compound  symmetry  system  measured  functional  remark  result
LaFe2AsN  Cmcm  -  -  LDA  -  computed E_gap 0.00 eV
Pr-Fe-Ga compound PrFeGa3  P4/mmm, no. 123  -  -  PBE  -  formation enthalpy -0.37 eV/atom
magnesium tin bromide (Mg2SnBr6)  -  two-dimensional crystal  -  HSE06  -  electron affinity (EA) 3.19 eV
HgZnSeTe  P3m1  -1.5% biaxial strain in the (11-20) plane  -  PET-OMat-S (machine-learned potential)  -  volume per atom 29.6 Å3/atom
L12 trinickel aluminide  -  pressurized to 16 GPa  Ni3Al (L12, Pm-3m) at ambient pressure: saturation moment per atom 0.0575 μB  LDA  doubtful: the smearing may have much effect on the result  net magnetization 0.00 μ_B/atom
AlSb  F-43m  -  highest zone-centre phonon 319 cm⁻¹ (infrared reststrahlen reflectivity)  PBE+SOC  without LO-TO splitting  highest optical phonon frequency at Γ 304 cm⁻¹
platinum palladium nickel silicide (PtPd2Ni3Si3)  Amm2, no. 38  -  -  MACE-MPA-0 (machine-learned potential)  -  compression modulus 181 GPa
RbAgCl2  P-3m1  -  -  PBE+D3(BJ)  -  formation enthalpy -1.25 eV/atom
In2GaBN4  Cm  -  -  PET-OMat-S (machine-learned potential)  -  volume per atom 12.1 Å3/atom
ordered Al0.5Sc0.25In0.25N  P2/m, no. 10  uniaxial [001] strain of +2.4%, laterally clamped  -  PBEsol  doubtful  reciprocal of the direction-averaged inverse hole effective mass 0.724 m₀
ordered Mg0.5Zn0.5O  P3m1, no. 156  -4.5% (0001) biaxial strain, out-of-plane dimension fixed  Mg0.5Zn0.5O (alloy): band gap 4.5 eV (film, metastable solid solution)  HSE06@PBE  -  computed E_gap 3.86 eV
Cd3SeTe2  Imm2, no. 44  under +3.6% shear between [010] and [100]  -  PBEsol  -  m_e* 0.05 m₀
Sm-La-Rh-Pt compound SmLaRh2Pt2  Imm2, no. 44  +3% (001) biaxial strain, out-of-plane dimension fixed  -  PBE  -  net magnetization 0.95 μ_B/atom
ordered Cd0.25Hg0.75Se  P-43m, no. 215  (001) biaxial strain, ε = -1.5%  -  PET-MAD-S 1.6 (machine-learned potential)  without LO-TO splitting  highest optical phonon frequency at Γ 177 cm⁻¹
Ca6SnPbO2  Fm-3m  -  -  SevenNet-0 (machine-learned potential)  -  formation enthalpy -1.62 eV/atom
ordered W0.5Mo0.5Se2  P-6m2, no. 187  (0001) biaxial strain, ε = -0.75%  W0.5Mo0.5Se2 (monolayer, P63/mmc): optical gap 1.57 eV (monolayer, 300 K, photoluminescence)  GW (G0W0 from PBEsol)  -  computed E_gap 1.17 eV